DFT results

We ran PBE on PbSb2O6-type SrSb2O6 (P-31m) and found that its cell length a is 5.355 Å, its lattice constant c is 5.444 Å, its mass density is 5.246 g/cc, its average nearest-neighbor distance ⟨dNN⟩ is 2.084 Å and its minimum distance between any two atoms is 2.023 Å. As measured, it has a = 5.272, c = 5.366 Å (294 K, diffraction).
We ran PBEsol on orthorhombic TiPtCuAl3 (Amm2, No. 38) and found that its cell length a is 3.896 Å, its b is 3.687 Å, its lattice constant c is 11.99 Å, its mass density is 7.470 g/cc, its average nearest-neighbor distance ⟨dNN⟩ is 2.672 Å and its minimum distance between any two atoms is 2.652 Å.
When sulfur at the chlorine position (S_{Cl}) (site 4 of 4) in monoclinic HfTiCl8 (P2, No. 3) (substituted fraction x = 1/24) is calculated with PBE+D3(BJ), the cell length a is 6.065 Å, the b is 7.305 Å, the lattice constant c is 6.245 Å, the ⟨dNN⟩ (dopant site, 2-fold coordination) is 2.520 Å and the relative change in volume per atom is -0.388 %.
When silver at a substitutional site (Ag_{Li}) in bcc Li (substituted fraction x = 1/54) is calculated with r²SCAN (remark: doubtful), the cell length a is 3.426 Å and the ⟨dNN⟩ (dopant site, 8-fold coordination) is 2.822 Å.
When rhombohedral Si2CGe (R3m, No. 160) is calculated with PBEsol, the cell length a is 3.356 Å, the lattice constant c is 18.08 Å, the mass density is 3.976 g/cc, the average nearest-neighbor distance ⟨dNN⟩ is 2.026 Å and the minimum distance between any two atoms is 1.904 Å.
We ran PBE on germanium at the arsenic position (Ge_{As}) in rhombohedral NaSn2As2 (R-3m, No. 166) (substituted fraction x = 1/14) and found that its cell length a is 4.081 Å, its lattice constant c is 27.85 Å, its ⟨dNN⟩ (dopant site, 3-fold coordination) is 2.723 Å and its relative change in volume per atom is 0.271 %.
When Mg substituting for Al (6-fold site) in Sc3YAl2N6 (C2) (1 in 6) is calculated with PBE, the cell length a is 5.435 Å, the b is 9.658 Å, the lattice constant c is 5.441 Å, the ⟨dNN⟩ (dopant site, 6-fold coordination) is 2.300 Å and the relative change in volume per atom is 0.234 %.
We ran r²SCAN on carbon at the nitrogen position (C_{N}) (site 3 of 4) in rhombohedral ScIn5N6 (R3, No. 146) (substituted fraction x = 1/12) and found that its cell length a is 6.184 Å, its lattice constant c is 16.93 Å, its ⟨dNN⟩ (dopant site, 4-fold coordination) is 2.200 Å and its relative change in volume per atom is 0.876 %.
We ran PBEsol on triclinic NaTlSb2Te4 (P-1, No. 2) and found that its cell length a is 4.392 Å, its b is 7.597 Å and its lattice constant c is 8.014 Å.
When trigonal AlBNP (P3m1, No. 156) is calculated with PBEsol, the cell length a is 3.155 Å and the lattice constant c is 5.305 Å.
When trigonal TaNb3S4Se4 (P3m1, No. 156) is calculated with PBE+D3(BJ), the cell length a is 3.363 Å and the lattice constant c is 23.96 Å.
We ran PBEsol on titanium at the indium position (Ti_{In}) in α-LiFeO2-type LiInO2 (12.5% Ti-doped) and found that its cell length a is 4.282 Å, its lattice constant c is 9.543 Å, its ⟨dNN⟩ (dopant site, 6-fold coordination) is 2.009 Å and its relative change in volume per atom is 0.320 %.
We ran PBEsol on orthorhombic SiGe (Cmc2_1, No. 36) (with +2.4% equibiaxial strain applied parallel to (10-10)) and found that its cell length a is 4.007 Å, its b is 6.708 Å and its lattice constant c is 6.618 Å.
When SrAg4SbBi (R3m) is calculated with PBEsol, the cell length a is 4.719 Å and the lattice constant c is 25.07 Å.
We ran PBE+D3(BJ) on O substituting for N in GaBNP (P-6m2) (25% O) and found that its cell length a is 3.194 Å, its lattice constant c is 6.224 Å, its ⟨dNN⟩ (dopant site, 3-fold coordination) is 1.919 Å and its relative change in volume per atom is -7.035 %.
When rhombohedral LiBiO3 (R-3c, No. 167) is calculated with PBEsol, the cell length a is 5.404 Å, the lattice constant c is 14.23 Å, the mass density is 7.308 g/cc, the average nearest-neighbor distance ⟨dNN⟩ is 1.952 Å and the mean nearest-neighbour (NN) distance of lithium for a coordination number of 3 is 1.911 Å.
When chlorine at the selenium position (Cl_{Se}) (site 3 of 3) in trigonal Sn2SSe3 (P-3m1, No. 164) (5.56% Cl-doped) is calculated with PBE+D3(BJ), the cell length a is 3.806 Å, the lattice constant c is 23.83 Å, the ⟨dNN⟩ (dopant site, 3-fold coordination) is 2.803 Å and the relative change in volume per atom is 0.432 %.
We ran rev-vdW-DF2 on silicon at a substitutional site (Si_{C}) in rhombohedral graphite (C) (substituted fraction x = 1/32) and found that its cell length a is 2.500 Å, its lattice constant c is 10.24 Å, its ⟨dNN⟩ (dopant site, 3-fold coordination) is 1.711 Å and its relative change in volume per atom is 5.476 %.
When tetragonal NiCuAl2 (P4/mmm, No. 123) is calculated with PBE, the cell length a is 2.922 Å and the lattice constant c is 5.943 Å.
We ran PBEsol on hexagonal ZrMoN2 (P-6m2, No. 187) and found that its cell length a is 2.939 Å, its lattice constant c is 5.827 Å, its mass density is 8.197 g/cc, its average nearest-neighbor distance ⟨dNN⟩ is 2.192 Å and its minimum distance between any two atoms is 2.145 Å.
When CrB-type TaB is calculated with PBEsol, the cell length a is 3.265 Å, the b is 8.654 Å and the lattice constant c is 3.148 Å. Experiment gives it a = 3.28, b = 8.67, c = 3.15 Å (polycrystal, X-ray diffraction, on the paper's own axes).
When S substituting for Cl in KZn2BO3Cl2 (R32) (1 in 8) is calculated with PBEsol, the cell length a is 4.958 Å, the lattice constant c is 26.04 Å, the average distance from the dopant site to its nearest neighbor is 2.209 Å and the relative change in volume per atom is 0.246 %.
We ran PBEsol on strontium at the barium position (Sr_{Ba}) in orthorhombic perovskite BaTiO3 (substituted fraction x = 1/6) and found that its cell length a is 3.951 Å, its b is 5.651 Å, its lattice constant c is 5.672 Å, its ⟨dNN⟩ (dopant site, 12-fold coordination) is 2.793 Å and its relative change in volume per atom is -1.409 %.
We ran PBE on a 2D sheet of NbSSe (+1% in-plane biaxial strain) and found that its cell length a is 3.445 Å and its vertical height h between the lowest and highest atoms is 3.207 Å.
When zinc at the indium position (Zn_{In}) (site 2 of 3) in triclinic InGaAs2 (P1, No. 1) (substituted fraction x = 1/6) is calculated with PBEsol, the cell length a is 4.107 Å, the b is 7.153 Å, the lattice constant c is 10.97 Å, the ⟨dNN⟩ (dopant site, 4-fold coordination) is 2.442 Å and the relative change in volume per atom is -2.544 %.
We ran r²SCAN on C substituting for B in AlB2-type VB2 (P6/mmm) (1 in 16) and found that its cell length a is 2.969 Å, its lattice constant c is 3.039 Å, its ⟨dNN⟩ (dopant site, 3-fold coordination) is 1.671 Å and its relative change in volume per atom is -0.448 %.
When antimony at the selenium position (Sb_{Se}) (next to 1 Mo and 2 Re) in monoclinic ReMoS2Se2 (C2/m, No. 12) (25% Sb-doped) is calculated with PBE+D3(BJ), the cell length a is 25.88 Å, the b is 3.190 Å, the lattice constant c is 5.558 Å, the ⟨dNN⟩ (dopant site, 3-fold coordination) is 2.745 Å and the relative change in volume per atom is 2.898 %.
When cubic Hf4C3N (Pm-3m, No. 221) is calculated with PBEsol, the cell length a is 4.577 Å.
We ran PBE on gallium at the aluminum position (Ga_{Al}) in tetragonal PtCuAl4 (I422, No. 97) (substituted fraction x = 1/16) and found that its cell length a is 6.138 Å, its lattice constant c is 5.001 Å, its ⟨dNN⟩ (dopant site, 15-fold coordination) is 3.009 Å and its relative change in volume per atom is 0.241 %.
When W substituting for Zr in Hf2ZrC3 (P-3m1) (1 in 4) is calculated with PBE, the cell length a is 3.276 Å, the lattice constant c is 8.024 Å, the ⟨dNN⟩ (dopant site, 6-fold coordination) is 2.253 Å and the relative change in volume per atom is -2.239 %.
We ran r²SCAN on cubic PtBiTe (P2_13, No. 198) and found that its cell length a is 6.725 Å.
We ran r²SCAN on orthorhombic Ta5NbN6 (Pmm2, No. 25) and found that its cell length a is 2.942 Å, its b is 8.662 Å and its lattice constant c is 5.097 Å.